Fe2O3 (C2/m, No. 12) / PBE+U / crystal density: 4.64 g/cc; vs experimental value: Fe2O3 (hematite, R-3c): density = 5.26 g/cm³ (from specific gravity)
elpasolite Rb2NaCoF6, bands: r2scan / constrained RPA (on r²SCAN's bands without spin) / U_cRPA (frontier d bands): 6.6 eV / Hund's exchange JH of the frontier d bands from constrained RPA: 0.52 eV / U/W (cRPA, frontier d bands): 2.38
BaSrTeF2 (P4/nmm, No. 129) / r²SCAN+rVV10 / crystal density: 5.32 g/cc / E_hull (compound itself excluded from the hull): 34 meV per atom / E_coh: 5.07 eV/atom
LiY2CuSe4 (P3m1, No. 156) / r2SCAN / calculated E_gap: 1.6 eV
CoOsIr (Ama2, No. 40) / r2SCAN / atomic volume: 13 Å^3/atom
LiFeV2O7 (C2, No. 5) / r²SCAN+U / magnetic moment: 0.0 μB/atom
AgPS (I-4) / r²SCANh / atomic volume: 25 Å^3/atom
Ag2ZrSe3 (C2/m, No. 12) / HSE06 / calculated E_gap: 1.0 eV
ScHf2 (Fd-3m) / PBE / magnetic moment: 0.6 μB/atom
VPS3 (C2/m, No. 12) / r²SCAN+rVV10 / calculated minimum direct band gap: 1.94 eV
Lu2TeO6 (P21212, No. 18) / r2SCAN / ε_elec from r2SCAN: 3.72
Cs6GaSb3 (P21/m), temperature: 300 / Boltzmann equation in PET-MAD, on a structure that the potential relaxed and DFT didn't / average κL at 300 K (MLIP, BTE): 0.32 W/m·K / κL along the highest-κL direction (BTE, MLIP, 300 K): 0.36 W/m·K / smallest principal value of the MLIP-based BTE lattice thermal conductivity tensor at 300 K: 0.29 W/m·K / anisotropy factor κ_lat(max)/κ_lat(min) at T = 300 K from the BTE with MLIP force constants: 1.24 / mean phonon thermal conductivity κph at 300 K for isotopically pure material (Boltzmann transport, machine-learned force field): 0.32 W/m·K / average phonon linewidth as a percentage of frequency at 300 K from a BTE calculation with a machine learning potential (MLP): 4.3 %
ScAlCO (R-3m, No. 166) / r²SCAN+rVV10 / crystal density: 3.59 g/cc / E_coh: 6.58 eV/atom
AgMgPtO4 (Imma, No. 74) / r2SCAN / calculated minimum direct band gap: 0.82 eV
Na2CdSe2 (Ibam) / HSE06 / calculated minimum direct band gap: 2.21 eV / crystal density: 3.93 g/cc / E_hull (compound itself excluded from the hull): 17 meV per atom
V2O5 (C2, No. 5), without spin polarization / r2SCAN / crystal density: 2.27 g/cc / E_coh: 5.79 eV/atom; vs experimental value: V2O5 (Pmmn): cohesive energy = 5.6292 eV per atom (0 K); V2O5 (rhombic, Pmmn): density = 3.357 g/cm³ (291 K)
wolframite-type GaTaO4 / HSE06 / calculated E_gap: 5.2 eV; vs experimental value: band gap = 4.61 eV (powder, diffuse reflectance)
AuInTeSe (Pbam) / PBEsol / formation energy from the elements: -0.2 eV/atom
Tl2AuCrF6 (Fm-3m, No. 225) / r²SCAN+U / atomic volume: 16 Å^3/atom
Fe2O(PO4) (C2/c, No. 15) / PBE0 / calculated minimum direct band gap: 1.71 eV / crystal density: 4.14 g/cc; vs experimental value: Fe2O(PO4) (Pnma): density = 4.18 g/cm³ (single crystal, direct density measurement)
K3CuCl3F2 (C2/c, No. 15) / a learned potential, which relaxed it where DFT didn't / average atomic volume at the MLIP-relaxed geometry: 26.26 Å^3/atom / formation energy after relaxation with a machine-learned potential only: -1.971 eV/atom / MLIP E_hull (MLIP-relaxed structure): 175 meV per atom
Ag4O3 (I41/amd, No. 141), without spin polarization / r2SCAN / crystal density: 7.05 g/cc / E_coh: 2.99 eV/atom / density of states at the Fermi level: 0.63 per eV per atom
KTlSeO3 (P-3, No. 147) / r2SCAN / crystal density: 5.12 g/cc / E_hull (compound itself excluded from the hull): 7 meV per atom / E_coh: 3.56 eV/atom
K2PdO2 (Immm, No. 71) / HSE06 / atomic volume: 16 Å^3/atom
K3NiPd2F9 (P-3m1, No. 164) / r²SCAN+U / crystal density: 4.25 g/cc
T′-La2PdO4 / PBE / compression modulus: 125 GPa
BiO2 (C2/c, No. 15) / PBE / compression modulus: 72 GPa
IrVO4 (P21, No. 4), gap: HSE06, wavelength: 589, thickness: 500 / an independent-particle absorption spectrum (r²SCAN+rVV10, shifted to HSE06's gap) / calculated offset of the absorption edge above Eg: 0.07 eV / difference in optical absorption threshold between polarizations: 0.06 eV / optical absorption coefficient α at 589 nm: 33.82 per μm / maximum theoretical power conversion efficiency (PCE) of a solar absorber layer 500 nm thick: 31.4 % / 589 nm refractive index: 4.26 / double refraction for 589 nm light: 0.786
BaTh2P2 (I4/mmm, No. 139) / r2SCAN / magnetic moment: 0.0 μB/atom
MgScV2O6 (P1, No. 1) / r²SCAN+U / maximum local moment m_max: 1.40 μ_B / saturation magnetisation μ_0M_s: 0.34 T / ferromagnetic stabilization energy relative to the lowest competing magnetic order: 1 meV per magnetic atom
SrCuSF (P4/nmm, No. 129), gap: HSE06, wavelength: 589, thickness: 500 / r²SCAN+rVV10 / calculated EP at the smallest direct gap: 1.52 eV
Ca3La2GeSb3 (P63/mcm, No. 193) / r2SCAN / crystal density: 4.85 g/cc / E_coh: 3.88 eV/atom / density of states at the Fermi level: 0.664 per eV per atom